Calculated properties

crystal, symmetry, system, theory, result, expt.
SiSe2, I-42d, -, PBEsol, Hill-averaged shear modulus GH 15.33 GPa; E_VRH 37.58 GPa; elastic modulus C11 45.59 GPa; elastic modulus C12 -1.91 GPa; elastic modulus C13 22.39 GPa; elastic modulus C33 38.07 GPa, -
Bi4O7, P-1, (100) plane strained biaxially by +1.5%, r²SCAN, strain energy Es 3.485 meV/atom; mean in-plane stress (negative in compression) 2.302 GPa, -
BiSCl, P63mc, -, rev-vdW-DF2, volume per atom 28.0 Å³ per atom, BiSCl (Pnma): volume 25.79 Å³/atom (diffraction)
Hf8In, I4/mmm, -, PBEsol, ΘD (elastic) 241.4 K, -
BaLuTe2, R-3m, using the BaLaTe2 cell parameters, HSE06, calculated electronic band gap 0.00 eV, -
Mg6Tl2N, Fm-3m, -, rev-vdW-DF2, calculated electronic band gap 0.00 eV, -
Pd3PtGeSi3, P4mm, -, HSE06, formation enthalpy -0.36 eV per atom, -
CsNaCdS2, I-4m2, -, PBEsol on HSE06 bands + SOC, electron mobility averaged over all directions at 300 K 75.61 cm²/Vs; basal-plane component of the electron mobility tensor at 300 K 78.16 cm²/Vs; μe along c at 300 K 70.52 cm²/Vs, -